Calculated properties

formula; space group; case; experimental value; method; remark; result
manganese iron niobium oxide Mn2Fe2Nb2O9; P-3c1; -; -; r²SCAN; -; magnetic moment 1.20 μ_B/atom
PtS2 (platinum disulphide); -; 2D slab, fixed PtSe2 cell; -; GGA-PBEsol; -; EA 4.83 eV
3R-tungsten(IV) sulfide; -; (0001) plane strained biaxially by -3%; unstrained WS2 (3R, R3m): smallest direct gap 2.06 eV (77 K, A exciton transition energy, exciton binding not added); GW (G0W0@PBEsol); -; calculated Eg^dir 2.679 eV
Al2SbAs; P-4m2; -; -; LDA; -; CBM effective mass 0.14 m_0
anatase (titanium(IV) oxide); -; biaxially strained by +3% in the (001) plane, cell otherwise fixed; -; GGA-PBE; -; "strain energy per atom 27.75 meV/atom; ⟨σ∥⟩ (tension positive) 11.67 GPa"
HgMg3S2Se2; Pmm2; -; -; r2SCAN+D3(BJ); doubtful; hole eff. mass (directional harmonic avg.) 0.606 m_0
TiSb; P63/mmc; started as wurtzite; -; LDA; doubtful: it includes the strain energy of another functional's geometry; relative energy vs. the P63/mmc polymorph 423.4 meV/atom
LaTiAl4; P6/mmm; +4.5% uniaxial strain along [11-20]; -; GGA-PBEsol; -; "cell parameter along the c axis 6.789 angstrom; ρ_calc 4.061 g/cm3; mean NN distance 2.735 angstrom; shortest Al–neighbor distance in the first coordination shell 2.575 angstrom; longest Al bond length in the first coordination shell 3.307 angstrom; ⟨ε⊥⟩ -1.093 %"
BaYbMg4Bi4 intermetallic; C2/m; -; -; SevenNet-0 (machine-learned potential); -; B0 29 GPa
indium aluminum antimonide InAlSb2; R3m; +4.5% [1-100]/[0001] shear strain; -; HSE06@PBE; -; calculated Eg^dir 0.660 eV
cubic cerium(IV) oxide; -; (111) plane strained biaxially by +2%; unstrained CeO2 (cubic fluorite, Fm-3m): smallest direct gap 3.27 eV (powder, UV-vis absorption); LDA; -; calculated Eg^dir 1.977 eV
PtCo3SiS2; R-3m; -; -; PET-OMat-S (machine-learned potential); -; formation energy from the elements -0.09 eV/atom
ZrSi3O8; P-4m2; -; -; optB88-vdW; -; hole eff. mass (directional harmonic avg.) 1.832 m_0
Li3SeS2; P4/mmm; -; -; MACE-MPA-0 (machine-learned potential); -; formation energy from the elements -0.73 eV/atom
molybdenum chromium silicide MoCr2Si6; C222; (001) plane strained biaxially by -1.6%; -; GGA-PBE; -; "a 4.433 angstrom; lattice constant b 7.631 angstrom; cell parameter along the c axis 6.498 angstrom; ρ_calc 5.567 g/cm3; mean NN distance 2.484 angstrom; shortest Si–neighbor distance in the first coordination shell 2.457 angstrom"
Hf2TiSe4Te2; P3m1; (0001) plane strained biaxially by +0.8%; -; rev-vdW-DF2; -; calculated bandgap energy 0.00 eV